RPBE run on TaGe (space group P63/mmc) finished: V/N = 22.7 A^3/atom
PBE0 run on Cl6Cs2GaLi (space group Fm-3m), at 4 GPa finished: theoretical VBM–CBM gap = 4.89 eV
PBE run on C6Si5Sn (space group P3m1), +1.6% uniaxial strain along [0001] finished: CBM effective mass = 0.43 m_e
PET-OMat-S (machine-learned potential) run on Cs4PbSe6Sn (space group Cm) (remark: without LO-TO splitting) finished: highest phonon wavenumber at q = 0 (without LO–TO splitting) = 247 cm-1
PBE+D3(BJ) run on w-BN, +1.5% biaxial strain in the (0001) plane, other dimensions held finished: εs = 6.9 [experiment: unstrained BN (cubic): static permittivity 7.1 (polycrystal, 298 K, hot-pressed compact of crystallites, infrared reflectivity oscillator analysis)]
LDA run on BeHgS2 (space group P3m1) finished: direction-averaged hole mass mh (harmonic mean) = 0.312 m_e
PET-OMat-S (machine-learned potential) run on CoFeLi2O4 (space group C2/m) (remark: without LO-TO splitting) finished: highest phonon wavenumber at q = 0 (without LO–TO splitting) = 540 cm-1
PET-OMat-S (machine-learned potential) run on Cd2MgTe3 (space group P3m1) finished: V/N = 35.7 A^3/atom
PBE run on HfN2Nb (space group P4/mmm) finished: mean density of states in a window of roughly ±0.2 eV centred on EF = 0.453 states/eV per atom, polycrystalline shear modulus in the Voigt-Reuss-Hill approximation = 145.8 GPa, Young's modulus (Voigt–Reuss–Hill average) = 373.9 GPa, elastic stiffness constant C11 = 473.9 GPa, elastic stiffness constant C12 = 262.7 GPa, elastic stiffness constant C13 = 127.3 GPa
PBE0 run on GaP (space group Fmm2) finished: theoretical direct gap Eg,dir = 2.540 eV [experiment: GaP (F-43m): smallest direct gap 2.78 eV (298 K, at zone centre)]
PBE run on BaHfO6SnSr (space group P4_2/m) finished: CBM effective mass = 0.37 m_e
PBEsol run on SSeSn, sheet, +1.6% biaxial strain in its plane (remark: without LO-TO splitting) finished: highest phonon wavenumber at q = 0 (without LO–TO splitting) = 316 cm-1
r²SCAN run on Al3Te4 (space group Fd-3m) finished: mass density = 4.992 g/cm3, ⟨dNN⟩ = 2.707 Å, length of lattice vector a = 11.63 Å, mean distance between the Al site and its first-shell neighbors = 2.787 Å
r²SCAN run on RuGa3 (space group P42/mnm) finished: V/N = 17.6 A^3/atom [experiment: volume 17.56 Å³/atom (diffraction)]
GFN1-xTB (tight binding) run on As3Ga2In (space group I-4m2), +1.6% biaxial strain in the (001) plane finished: lowest zone-centre optic mode frequency (negative when imaginary) = 37.95 cm-1
PET-OMat-S (machine-learned potential) run on BaSn (space group Cmcm) finished: V/N = 40.8 A^3/atom [experiment: volume 38.53 Å³/atom (diffraction)]